First-principles data

| Formula | Space group | lab value | Theory | Remark | Volume [Å^3/atom] |
|---|---|---|---|---|---|
| WTaSTe3 | Pm | - | PBE | doubtful: it relaxed to a cell whose proportions differ from the given one's by over 8% | 27.4 |
| Cd3Br5Cl | Cm | - | PET-MAD-S 1.6+D3(BJ) (machine-learned potential) | - | 28.2 |
| Nb2WMo2 | C2/m | - | PBEsol | - | 16.2 |
| ZrSiC2 | R3m | - | PBEsol | - | 13.2 |
| Ca4ZnO5 | I4/m | - | PBE | - | 13.3 |
| LiAg3Pd2H4 | Amm2 | - | r2SCAN | - | 11.2 |
| K2AgBi | Cmcm | K2AgBi (C2221): volume 35.01 Å³/atom (diffraction) | SevenNet-0 (machine-learned potential) | - | 36.6 |
| CoFe7N2 | P4/mmm | - | PBE | - | 10.8 |